First-principles data

Experimentally, NbNO (P21/c) has a band gap of 2.1 eV (film).
Q: What does DFT-PBEsol give for tetragonal NbNO (space group I4_1md, No. 109) (+3% biaxial strain in the (001) plane)?
A: The computed minimum direct band gap is 1.293 eV.

Task: estimate the HSE06@PBE result for orthorhombic AlGa4P5 (space group Imm2, No. 44) (-1.5% biaxial strain in the (010) plane).
Answer: computed minimum direct band gap 2.190 eV

In the lab, PbS0.5Se0.5 (alloy, Fm-3m) shows a band gap of 0.33 eV (300 K).
Q: What does DFT-HSE06 give for Pb2SSe (space group R3m)?
A: The computed minimum direct band gap is 1.965 eV.

As measured, TiSrO3 (Pm-3m) has a smallest direct gap of 3.85 eV (spectroscopic ellipsometry at room temperature).
Task: estimate the GW (G0W0 from LDA) result for rhombohedral TiSrO3 (space group R3m, No. 160).
Answer: computed minimum direct band gap 3.888 eV

Task: estimate the DFT-PBEsol result for W2TeMoO12 (space group Pmmm) (at 4.5 GPa).
Answer: computed minimum direct band gap 0.317 eV

Q: What does DFT-PBEsol give for trigonal InSrAs (space group P3m1, No. 156)?
A: The computed minimum direct band gap is 0.812 eV.

Task: estimate the HSE06@PBE result for MgCdZn2O4 (space group Pmm2) (-3% biaxial strain in the (100) plane, other dimensions held).
Answer: computed minimum direct band gap 2.576 eV

Q: What does TPSS give for orthorhombic Sb2Te3 (space group Pnma, No. 62)?
A: The computed minimum direct band gap is 0.470 eV.

Q: What does DFT-r2SCAN give for orthorhombic FePI (space group Pmn2_1, No. 31) (-2% uniaxial strain along [010])?
A: The computed minimum direct band gap is 1.022 eV.

Experimentally, In0.5Ga0.5N (alloy, wurtzite, P63mc) has a band gap of 1.75 eV (film, 295 K, optical absorption).
Task: estimate the DFT-HSE06 result for InGaN2 (space group Pna21).
Answer: computed minimum direct band gap 1.753 eV

In the lab, Zn2MgO3 (alloy, P63mc) shows a band gap of 3.99 eV (film, optical transmission).
Q: What does DFT-PBEsol give for trigonal Zn2MgO3 (space group P3m1, No. 156) (+2.4% biaxial strain in the (0001) plane)?
A: The computed minimum direct band gap is 1.162 eV.

Q: What does DFT-r2SCAN give for monoclinic AlSc3N4 (space group C2/m, No. 12) (-2.4% biaxial strain in the (001) plane, other dimensions held)?
A: The computed minimum direct band gap is 1.821 eV.

Q: What does HSE06+D3(BJ) give for tetragonal YSiGeNbO8 (space group I-4m2, No. 119)?
A: The computed minimum direct band gap is 4.877 eV.

In the lab, RbBr (Fm-3m) shows an optical gap of 6.6 eV (lowest absorption peak).
Task: estimate the PBE0 result for RbBr (space group P63/mmc).
Answer: computed minimum direct band gap 5.878 eV

Task: estimate the PBE0@PBE result for monoclinic SnCdSi2O7 (space group C2, No. 5) (+0.75% biaxial strain in the (001) plane).
Answer: computed minimum direct band gap 5.239 eV

Q: What does GLLB-SC give for a sheet of SnPt2Te6?
A: The computed minimum direct band gap is 0.983 eV.

Task: estimate the LAK result for rhombohedral Zr2Hf3O10 (space group R-3m, No. 166) (at 16 GPa).
Answer: computed minimum direct band gap 4.598 eV

Task: estimate the HSE06@PBE result for Mg3HfSn2O9 (space group P4/mmm).
Answer: computed minimum direct band gap 2.679 eV

In experiments on unstrained Cd2CaP2 (P-3m1), the band gap is 1.58 eV (powder, photoluminescence).
Q: What does RPBE give for trigonal Cd2CaP2 (space group P-3m1, No. 164) (+1% biaxial strain in the (0001) plane)?
A: The computed minimum direct band gap is 1.031 eV.

Task: estimate the HSE06@PBE result for delafossite RhAgO2 (space group R-3m, No. 166).
Answer: computed minimum direct band gap 2.174 eV

Q: What does HSE06@PBE give for In3GaSe4 (space group P3m1) (+0.5% biaxial strain in the (11-20) plane)?
A: The computed minimum direct band gap is 0.957 eV.

Q: What does HSE06@PBE give for monoclinic Ge4SSe2Te (space group Pm, No. 6) (-1% biaxial strain in the (001) plane)?
A: The computed minimum direct band gap is 1.148 eV.

Task: estimate the HSE06@PBE result for monoclinic Sn5MgO6 (space group Cm, No. 8).
Answer: computed minimum direct band gap 2.345 eV

Q: What does PBE0@PBE give for monoclinic GaIn2P3 (space group Cm, No. 8) (-1% biaxial strain in the (001) plane)?
A: The computed minimum direct band gap is 2.352 eV.